Simulation summary

N substituting for C in Fe3C (space group R-3c) (1 in 8) was studied in WC, where its average DOS within approximately ±0.4 eV of the Fermi level equals 0.940 states/eV per atom, its spin polarization near the Fermi level equals -30.78 %, its M_tot per cell equals 40.44 Bohr magnetons and its largest atomic spin magnetic moment equals 1.739 Bohr magnetons. Within HSE06 hybrid DFT, the (100) surface of ScZr2Au6 (space group C2/m) (4.3 Å film) (remark: doubtful: it includes the strain energy of another functional's geometry) is found to have a specific surface energy of 1.72 J m⁻². A neutral niobium-site vacancy (VNb) (next to 4 Nb and 4 W) in Nb₃WMo₂ (space group #65) (supercell size: 24 atoms) was studied in GGA-PBEsol, where its average DOS within approximately ±0.4 eV of the Fermi level equals 0.764 states/eV per atom. a LaPdAuGe₂(100) slab (space group #129) (4.4 Å thick film) was studied in N12, where its average DOS within approximately ±0.2 eV of the Fermi level equals 0.777 states/eV per atom. Within HSE06 hybrid DFT, a RbK₂NbO₄(100) slab (space group #121) (11.8 Å thick film) is found to have an ionization potential of 5.93 eV. Within r2SCAN meta-GGA, V₂Al₃ (space group #83) is found to have an average DOS within approximately ±0.4 eV of the Fermi level of 0.633 states/eV per atom. Within OFR2, Br substituting for Se (site 3 of 5) in HfZr2SSe5 (space group P3m1) (1 in 20) (remark: doubtful) is found to have a calculated maximum bandgap in the neighbourhood of the Fermi energy of 0.267 eV. Within mBEEF, an Y₃Pt₂PdIn₂Sn(010) slab (space group #38) (19.9 Å thick film) is found to have an E_vac − E_F of 3.63 eV. tetragonal Fe₂B was studied in GGA-PBEsol, where its average DOS within approximately ±0.4 eV of the Fermi level equals 0.875 states/eV per atom, its spin polarization near the Fermi level equals -4.63 % and its largest atomic spin magnetic moment equals 1.691 Bohr magnetons. When it is measured, the ordered moment is 1.9 μB (tetragonal CuAl2-type, for Fe). Within optB88-vdW, a gallium-on-silicon substitution (GaSi) in CaRuPtSi₂ (space group #119) (sublattice concentration 1/10) (remark: doubtful: it includes the strain energy of another functional's geometry) is found to have a substitutional energy of 0.46 eV. Ba₅Bi₂O₂ (space group #12) was studied in MACE-MPA-0 (machine-learned potential), where its shear modulus (VRH average) equals 13.42 GPa, its Young's modulus (Voigt–Reuss–Hill average) equals 34.28 GPa, its VRH Poisson's ratio equals 0.277, its polycrystalline longitudinal sound velocity equals 2.749 km/s, its isotropic aggregate V_S equals 1.526 km/s and its θ_D from the mean sound velocity equals 152.7 K. Within r2SCAN meta-GGA, ordered SiS₀.₅Se₁.₅ (space group #12) is found to have a calculated energy gap of 2.47 eV. Within GGA-PBEsol, Nb₂Pt₉Al (space group #123) is found to have an average DOS within approximately ±0.4 eV of the Fermi level of 0.737 states/eV per atom. A freestanding sheet of InGa₅Se₅S (space group #8) (1-layer) was studied in rVV10, where its E_f equals -0.50 eV atom⁻¹. Nb₂Cr₃Mo (space group #166) was studied in rSCAN, where its calculated energy gap equals 0.00 eV. Within PBEsol+DMFT, TiVSn2S8 (space group P2/m) is found to have a calculated energy gap of 0.00 eV.